Formula; Space group; Case; Functional; Remark; Result; experiment
tetragonal YPtAu2; I4/mmm, no. 139; (100) surface plane, 4.1 Å slab; SOGGA; doubtful; density of electronic states g(E) within roughly 0.2 eV on either side of the Fermi level 0.577 states/eV per atom; -
tetragonal Ir3Ni; I4/mmm, no. 139; (100) surface plane, 5.6 Å slab; DFT-HSE06; -; density of electronic states g(E) within roughly 0.2 eV on either side of the Fermi level 0.828 states/eV per atom; -
Co2AlSi; -; thin (110)-oriented layer, approximately 8 Å thick, indexed in the unit cell of the ordered structure; DFT-HSE06; -; calculated band gap 0.00 eV; -
SrAgCrTe3; P21/m; (010) surface, 6.3 Å film; PBEsol+DMFT; -; "maximum PM-phase persistent d-shell moment 4.034 μB; largest instantaneous d-electron local moment 4.163 μB"; -
TiAs2-type HfSb2; -; (010) surface plane, 11.2 Å slab; DFT-r2SCAN; -; density of electronic states g(E) within roughly 0.2 eV on either side of the Fermi level 0.630 states/eV per atom; -
orthorhombic Cu2SiTe3; Imm2, no. 44; (100) surface plane, 8.4 Å slab; DFT-PBEsol; -; surface formation energy 0.33 J/m2; -
tetragonal ZrSnSe4; I-4, no. 82; point defect Nb_{Sn}, on 1 of 5 sublattice sites; DFT-PBEsol; -; "calculated largest gap near EF 0.940 eV; calculated gap between the highest occupied and lowest unoccupied levels 0.000 eV"; -
monoclinic La2ScZrAs4; P2/m, no. 10; neutral point defect V_{La} (site 2 of 2), calculated in a cell of 32 atoms; r2SCAN+SOC; -; density of electronic states g(E) within roughly 0.4 eV on either side of the Fermi level 0.180 states/eV per atom; -
orthorhombic Ba2SiO4; Pnma, no. 62; -; MS-PBEl; doubtful: it includes the strain energy of another functional's geometry; formation enthalpy -2.98 eV per atom; formation enthalpy -544.8 kcal/mol
rocksaline MgMoN2; -; (11-20) surface plane, 7.2 Å slab; DFT-r2SCAN; -; electron affinity (EA) 3.42 eV; -
BaFeSi3; I4mm; (100) surface, 6.4 Å film; DFT-PBEsol; -; "mean nearest-neighbour (NN) spacing 2.494 Å; slab thickness d between the centres of the outermost atoms 4.682 Å; shortest interatomic distance d_min 2.218 Å"; -
orthorhombic Ba2SrLaRuZnO8; Amm2, no. 38; -; DFT-PBEsol; doubtful; effective mass of electrons 2.37 m₀; -
La5Pd2Au; I4/mcm; -; DFT-r2SCAN; -; "unit cell dimension a 8.309 Å; length of lattice vector c 12.99 Å"; -
zinc-blende CdTe; F-43m, no. 216; -; DFT-HSE06; -; "calculated largest gap near EF 1.561 eV; calculated gap between the highest occupied and lowest unoccupied levels 1.561 eV"; band gap 1.45 eV (298 K)
trigonal Zr3C2N; P-3m1, no. 164; (10-10) surface plane, 11.4 Å slab; DFT-PBEsol; -; work function φ 4.01 eV; -
Pt2Al; -; thin (100)-oriented layer, thickness ≈ 11 Å, Au substituted for the outermost Pt; DFT-PBEsol; -; "mean nearest-neighbour (NN) spacing 2.562 Å; separation of the outermost nuclei along the surface normal 10.13 Å; minimum distance d_min from a substitution site to any atom in the rest of the slab 2.694 Å"; -
hexagonal YAuIn; P-62m, no. 189; -; DFT-r2SCAN; -; average volume per atom 22.8 Å³/atom; volume 22.24 Å³/atom (diffraction)
cubic Mn3Ge; Pm-3n, no. 223; -; PBEsol+DMFT; -; "maximum PM-phase persistent d-shell moment 1.053 μB; largest instantaneous d-electron local moment 2.224 μB; QP mass enhancement 2.314"; -
orthorhombic Na2NiO2; Cmc21, no. 36; neutral point defect V_{O} (6-fold site), 30-site supercell, all Δμ = 0 relative to the elemental phases; DFT-PBEsol; -; E_f 3.79 eV; -
orthorhombic MoReS2Te2; Imm2, no. 44; (110) surface plane, 10.0 Å slab; DFT-PBEsol; -; surface formation energy 0.59 J/m2; -
tetragonal RuCoAl2; P4mm, no. 99; -; DFT-r2SCAN; -; "unit cell dimension a 2.913 Å; length of lattice vector c 17.45 Å"; -
trigonal AuNiBi2; P-3m1, no. 164; neutral point defect Bi_{Ni}, 36-site supercell, all Δμ = 0 relative to the elemental phases; DFT-r2SCAN; doubtful; E_f 1.88 eV; -
MgCdZn2Te4; Cm; -; r2SCAN0; -; calculated band gap 2.74 eV; -
monoclinic BiAs3Se6; P21/m, no. 11; point defect Br_{Se} (site 2 of 6), on 1 of 24 sublattice sites; DFT-r2SCAN; -; "unit cell dimension a 11.94 Å; lattice parameter b 3.910 Å; length of lattice vector c 12.21 Å; ⟨dNN⟩ (dopant site, 3-fold coordination) 2.930 Å; relative change in volume per atom 0.164 %"; -
orthorhombic Mg3Ga13; Amm2, no. 38; neutral point defect V_{Ga} (site 1 of 7), magnesium-rich, 32 atoms/cell; DFT-r2SCAN; doubtful; E_f -0.01 eV; -
orthorhombic ZrCoGa2; Cmcm, no. 63; -; DFT-r2SCAN; -; "unit cell dimension a 4.015 Å; lattice parameter b 9.488 Å; length of lattice vector c 6.378 Å; density ρ 7.918 g/cm^3; mean nearest-neighbour (NN) spacing 2.485 Å; shortest interatomic distance d_min 2.425 Å"; -
Ca5Mg; P4/mmm; -; r2SCAN+D3(BJ)-ATM; -; density of electronic states g(E) within roughly 0.4 eV on either side of the Fermi level 0.994 states/eV per atom; -
CoAl; P3m1; (11-20) surface, 4.0 Å film; DFT-PBEsol; -; work function φ 4.15 eV; -
orthorhombic ZnSiO3; Ibam, no. 72; point defect Mn_{Zn}, on 1 of 8 sublattice sites; r2SCAN+rVV10; -; "total spin moment per cell 5 μB; maximum site-projected spin moment 4.189 μB"; -
hexagonal BaCrS3; P63/mmc, no. 194; (10-10) surface plane, 5.7 Å slab; DFT-HSE06; doubtful: it includes the strain energy of another functional's geometry; surface formation energy 0.22 J/m2; -
monoclinic Sc3Ni8Sn; Cm, no. 8; neutral point defect Sc_{Ni} (site 2 of 4), calculated in a cell of 36 atoms; DFT-r2SCAN; -; density of electronic states g(E) within roughly 0.4 eV on either side of the Fermi level 0.774 states/eV per atom; -
tetragonal La2Ni2GeSi; P4mm, no. 99; -; HSE12; -; density of electronic states g(E) within roughly 0.4 eV on either side of the Fermi level 0.460 states/eV per atom; -